zinc-blende HgTe by DFT-PBEsol => a 6.527 Å, volumetric mass density 7.840 g cm⁻³, average nearest-neighbor distance 2.826 Å, average distance between Hg and its 4 nearest neighbours 2.826 Å; vs expt.: a = 6.46 Å, density 8.079 g/cm³ (single crystal, 290 K)
ilmenite NiTiO3 in R-3 by DFT-PBEsol => a 5.006 Å, lattice parameter c 13.56 Å, volumetric mass density 5.234 g cm⁻³, average nearest-neighbor distance 1.904 Å, average distance between Ni and its 6 nearest neighbours 2.035 Å; vs expt.: a = 5.028, c = 13.812 Å (powder, X-ray diffraction), density 5 g/cm³ (hexagonal, 298 K)
Cu1 Li1 Sn2 in P-3m1 by DFT-PBE => a 4.236 Å, lattice parameter c 5.506 Å, volumetric mass density 5.975 g cm⁻³, average nearest-neighbor distance 2.700 Å, shortest nearest-neighbor distance 2.682 Å
beta1-NiZn, Fe on the Ni site (FeNi), 25% Fe by DFT-PBEsol => a 2.628 Å, lattice parameter c 3.378 Å, average nearest-neighbor distance at the 12-coordinate dopant site 2.550 Å, lattice volume change on a per-atom basis 1.496 %
O8 Si2 Ta1 Y1 in I-4m2 by DFT-PBE => a 6.727 Å, lattice parameter c 5.987 Å
Al1 Ga1 In1 O6 Sc1 in R3 by DFT-PBEsol => a 5.127 Å, lattice parameter c 13.95 Å
Pd2GeSi in P21 by DFT-PBEsol => a 4.974 Å, cell length b 4.729 Å, lattice parameter c 5.098 Å, volumetric mass density 8.740 g cm⁻³, average nearest-neighbor distance 2.488 Å, β (conventional cell) 96.39 °
Hf1 O8 Ti2 Zr1 in Cm by DFT (r2SCAN) => a 10.85 Å, cell length b 3.892 Å, lattice parameter c 7.775 Å
O14 Os3 Sn15 in Cm by DFT (r2SCAN) => a 12.46 Å, cell length b 7.128 Å, lattice parameter c 13.01 Å, β (conventional cell) 108.5 °
Hf1 Se4 Zr1 in C2/m by PBE+D3(BJ) => a 13.71 Å, cell length b 3.730 Å, lattice parameter c 6.446 Å, volumetric mass density 6.685 g cm⁻³, average nearest-neighbor distance 2.671 Å, β (conventional cell) 118.0 °
Ge1 Mg2 O6 Si1 in R3, In on the Si site (InSi), 1 in 4 by DFT (r2SCAN) => a 4.922 Å, lattice parameter c 13.74 Å, average nearest-neighbor distance at the 6-coordinate dopant site 2.107 Å, lattice volume change on a per-atom basis 4.333 %
C6 Ge1 Si3 in Cm by DFT-PBE => a 16.59 Å, lattice parameter c 4.520 Å, β (conventional cell) 102.7 °
O4 Ti1 Zr1 in Pmma by DFT-PBEsol => a 3.891 Å, cell length b 3.876 Å, lattice parameter c 10.14 Å, volumetric mass density 4.412 g cm⁻³, average nearest-neighbor distance 1.979 Å, shortest nearest-neighbor distance 1.935 Å; vs expt.: O4 Ti1 Zr1 (orthorhombic, Pbcn): density 5.15 g/cm³ (theoretical density from unit cell)
Gd2 O3 in Ia-3, Cl on the O site (ClO), 1 in 24 by DFT-PBEsol => a 10.80 Å, average nearest-neighbor distance at the 4-coordinate dopant site 2.677 Å, lattice volume change on a per-atom basis 2.218 %
Mg3 Sb2 in P-3m1 by DFT-PBE => a 4.598 Å, lattice parameter c 7.270 Å; vs expt.: a = 4.54, c = 7.23 Å (trigonal)
cubic BaTiO3 in Pm-3m by DFT-PBEsol => a 3.978 Å; vs expt.: a = 4.005 Å (cubic perovskite, above 120 C)
Cd2 Hg1 Mg1 Te4 in Cm by DFT-PBEsol => a 17.00 Å, cell length b 4.595 Å, lattice parameter c 7.920 Å, β (conventional cell) 117.8 °
MgZnO2 in P3m1, Sn substituting for Zn (site 2 of 3), 1 in 9 by DFT-PBE => a 3.320 Å, lattice parameter c 15.81 Å, average nearest-neighbor distance at the 4-coordinate dopant site 2.298 Å, lattice volume change on a per-atom basis 2.394 %
N2 Ta1 W1 in P3m1 by DFT-PBEsol => a 3.029 Å, lattice parameter c 6.169 Å, volumetric mass density 13.31 g cm⁻³, average nearest-neighbor distance 1.965 Å, shortest nearest-neighbor distance 1.950 Å
Ag4BrI3 in P3m1, Se substituting for I (site 1 of 3), 1 in 12 by DFT-PBEsol => a 4.468 Å, lattice parameter c 14.68 Å, average nearest-neighbor distance at the 4-coordinate dopant site 2.512 Å, lattice volume change on a per-atom basis -2.038 %
TaNbP2 in Imm2 by DFT-PBEsol => a 3.308 Å, cell length b 3.323 Å, lattice parameter c 11.30 Å, volumetric mass density 8.980 g cm⁻³, average nearest-neighbor distance 2.514 Å, shortest nearest-neighbor distance 2.513 Å
hexagonal Na3P, Sn on the P site (SnP), 1 in 6 by DFT-PBE => a 5.041 Å, lattice parameter c 9.052 Å, average nearest-neighbor distance at the 11-coordinate dopant site 3.218 Å, lattice volume change on a per-atom basis 5.755 %
Al1 As5 Ga4 in R3m by DFT-PBE => a 4.077 Å, lattice parameter c 49.84 Å
LuPd3 in Pm-3m, Ti substituting for Lu, 12.5% Ti by DFT-PBEsol => a 3.999 Å, average nearest-neighbor distance at the 12-coordinate dopant site 2.763 Å, lattice volume change on a per-atom basis -1.435 %